DFT results

At the r2SCAN level, InB₃SbAs₃ (Pm) shows a formation energy of 0.16 eV per atom.

According to PBEsol, SiGe₂ (Imm2) has a volume of 21.8 Å³ per atom.

In the lab, MgGa2 (phase not stated) shows a formation enthalpy of -27.72 kJ/mol (derived from measured fusion and liquid mixing enthalpies, fusion and mixing calorimetry). At the r2SCAN level, MgGa₂ (C2/c) shows a formation energy of -0.05 eV per atom.

At the BEEF-vdW level, In2Ga3As4Sb (R3m) (on the lattice of In2Ga3P4Sb) shows a theoretical band gap of 0.00 eV.

Measurements on unstrained SrGa2O4 (phase not stated) find an optical gap of 4.7 eV (optical absorption). At the DD-RSH-CAM level, SrGa2O4 (C2) (on the lattice of SrAl2O4) shows a theoretical band gap of 6.92 eV.

At the rVV10 level, tin(II) oxide (P6₃mc) (remark: without LO-TO splitting) shows a highest zone-center phonon of 494 cm⁻¹.

In the lab, CuCN (R3m) shows a = 5.912, c = 4.849 Å (powder, 10 K, neutron diffraction). In the lab, CuCN (monoclinic) shows a density of 2.92 g/cm³. According to HSE06+D3, copper cyanide (R3m) has a density of 2.688 g/cm³, a mean distance to the nearest neighbour of 1.384 Å, a lattice constant a of 6.304 Å, a lattice constant c of 4.823 Å and a mean distance from the Cu site to its 2 nearest neighbours of 1.831 Å.

At the rVV10 level, TiMoS₃Se (P3m1) shows an elastic constant C33 of 53.33 GPa, an elastic constant C44 of 7.79 GPa and a Poisson's ratio (Hill average) of 0.290.

At the PBEsol level, ordered In₀.₈Ga₀.₂N (Immm) shows a lowest optical phonon at the zone centre (negative if imaginary) of -168.7 cm⁻¹.

According to LDA, Au₂Cu₃ (I4/mmm) (at a pressure of 3 GPa) has a lowest optical phonon at the zone centre (negative if imaginary) of 97.60 cm⁻¹.

At the r2SCAN level, LaYSbO2 (I4mm) shows a formation energy of -2.95 eV per atom.

According to MACE-MPA-0 (machine-learned potential), Yb₆LuScO₂ (Fm3̄m) (remark: without LO-TO splitting) has a highest zone-center phonon of 200 cm⁻¹.

At the r²SCAN+rVV10 level, manganese(II) metasilicate (Pmma) (remark: not the ground state; without LO-TO splitting) shows a highest zone-center phonon of 1107 cm⁻¹.

At the r2SCAN level, CdZn2Te3 (P3m1) shows a lowest optical phonon at the zone centre (negative if imaginary) of 21.98 cm⁻¹, a mean lattice thermal conductivity at 300 K of 5.256 W/(m K), a lattice thermal conductivity across the c axis at 300 K of 5.851 W/(m K) and a mean lattice thermal conductivity at 300 K with a single isotope of each element of 5.394 W/(m K).

At the LDA (VWN) level, ordered WSi₀.₅Ge₀.₅ (P2/m) shows a density of states within about 0.2 eV of the Fermi level of 0.656 states/eV per atom and a mean Fermi velocity of 6.531 10⁵ m/s.

At the r2SCAN level, Sr₂OIBr (Ima2) (+0.75% equibiaxial strain in (100)) shows a static dielectric constant of 10.7.

According to r2SCAN, Mg₂Zn₂STe₃ (Pmm2) ([100] axis strained uniaxially by +3%) has a longest distance from S to its first shell of neighbours of 2.509 Å and a mean transverse strain of -0.870 %.

As measured, SnS2 (P-3m1) has a thermal conductivity of 3.45 W/(m K) (nanostructure, 16 nm, in the basal plane, 295 K, microfabricated thermoelectric measurement platform). At the r²SCAN+D3(BJ) level, stannic sulfide (Fd3̄m) (remark: doubtful) shows a mean lattice thermal conductivity at 300 K of 6.970 W/(m K) and a mean lattice thermal conductivity at 300 K with a single isotope of each element of 7.099 W/(m K).

According to optB88-vdW, HfSn₃SSe₇ (P3m1) has a volume of 26.5 Å³ per atom.

At the PBEsol+SOC level, ScTiMn₄ (F4̄3m) shows a magnetic moment of 0.25 μB per atom.

At the PBEsol level, Hf₂ZrTiO₈ (Cmm2) (remark: without LO-TO splitting) shows a highest zone-center phonon of 787 cm⁻¹.

At the LAK level, HfNbMo₃ (R3m) (same cell size and shape as TaNbMo₃) shows a density of states within about 0.2 eV of the Fermi level of 0.724 states/eV per atom.

At the PBEsol level, Li₂MoOF₅ (Cm) shows an elastic Debye temperature of 453.9 K.

At the PBEsol level, trinickel boride (R3̄c) shows a bulk modulus of 217 GPa.